DFT results

With r2SCAN, we obtain for D03 Fe$_{3}$Ge (under biaxial strain of +2% in the (110) plane) a net spin moment of 1.7 Bohr magnetons per atom. Experiment gives unstrained Fe3Ge (Fm-3m) a saturation moment per atom of 1.323 μB (saturation magnetisation).
With LDA, we obtain for La4Ir3Ge [Pmm2] (remark: doubtful: it includes the strain energy of another functional's geometry) an E$_{f}$ of -0.7 eV per atom.
Calculations on Br6 Na1 Os1 [R$\bar{3}$m, No. 166] (1 GPa) with r2SCAN yield a net spin moment of 0.4 Bohr magnetons per atom.
With PBEsol, we obtain for ordered SrMg$_{0.5}$Hg$_{1.5}$ [Cm, No. 8] a V/N of 28 Å^3/atom.